formula, symmetry, system, experimental value, theory, remark, result
trigonal AgInAsCl, P3m1, -, -, DFT-PBEsol, -, volume 27.3 Å³ per atom
monoclinic MgVAsO6, Cm, -, -, DFT-PBEsol, doubtful, hole mass (harmonic mean over directions) 5.626 m_e
orthorhombic ordered NiGe0.5Si0.5, Pmn21, under uniaxial strain of +2% in the [010] direction, -, DFT-PBEsol, -, lattice constant a 3.330 Å; lattice constant b 5.356 Å; lattice constant c 5.619 Å; density 7.229 g/cm³; mean distance to the nearest neighbour 2.303 Å; shortest distance from Ge to its first shell of neighbours 2.346 Å
tetragonal ScNbO4, P-4m2, -, "ScNbO4 (P2/c): optical gap 4.8 eV (from a fit with excitons, not a Tauc plot, at room temperature, by diffuse reflectance, on a powder)", DFT-PBEsol, -, calculated smallest direct gap 2.175 eV
GaN, -, -, band gap 3.44 eV (direct), DFT-HSE06, -, calculated band gap 3.42 eV
HfTiS4, P3m1, -, -, LDA (VWN), -, calculated smallest direct gap 0.419 eV
SnSiGe2, P3m1, -, -, DFT-PBE, -, energy of formation 0.10 eV per atom
tetragonal KLaWO4, I4mm, -, -, MACE-MPA-0 (machine-learned potential), without LO-TO splitting, top optical phonon 582 cm⁻¹
TaMoS2Te2, P-6m2, -, -, rev-vdW-DF2, -, lattice constant a 3.318 Å; lattice constant c 13.56 Å; density 7.659 g/cm³; mean distance to the nearest neighbour 2.628 Å; shortest distance from Te to its first shell of neighbours 2.810 Å; longest distance from Te to its first shell of neighbours 2.810 Å
BiScSe2Te, -, isolated sheet, -, DFT-PBEsol, -, calculated smallest direct gap 1.044 eV
hexagonal TaVN2, P-6, under uniaxial strain of +1.5% in the [1-100] direction, -, PET-OMAD-S (machine-learned potential), -, volume 10.2 Å³ per atom
W3MoSe8, -, sheet, -, DFT-PBEsol, -, calculated band gap 1.58 eV
ordered Hf0.5Zr0.5S2, -, "isolated sheet, +2% equibiaxial in-plane strain", -, LAK, -, electron affinity 5.05 eV
MgO, Fm-3m, -, "shear modulus 130.2 GPa (periclase (rocksalt), 298 K, adiabatic), Young's modulus 294.7 GPa (ceramic, 298 K, density 3.506 g/cm3), Poisson's ratio 0.18 (cubic), longitudinal speed of sound 9.699 km/s (rock salt, 298 K, Hill average from single-crystal constants, ultrasonic pulse), transverse speed of sound 6.046 km/s (rock salt, 298 K, Hill average of single-crystal elastic constants, ultrasonic pulse), Debye temperature 936 K (298 K, from elastic constants)", PET-OMat-S (machine-learned potential), -, shear modulus (Hill average) 116.5 GPa; Young's modulus (Hill average) 278.6 GPa; Poisson's ratio (Hill average) 0.196; longitudinal speed of sound in a polycrystal 9.419 km/s; transverse speed of sound in a polycrystal 5.793 km/s; elastic Debye temperature 894.3 K
cubic NiSe2, Pa-3, (111)-plane biaxial strain: -1.5%, unstrained NiSe2 (Pa-3): volume 17.65 Å³/atom (diffraction), DFT-PBEsol, -, volume 16.3 Å³ per atom
trigonal Mo4S5SeTe2, P3m1, 4 GPa, -, DFT (LDA), doubtful, density of states within about 0.4 eV of the Fermi level 0.102 states/eV per atom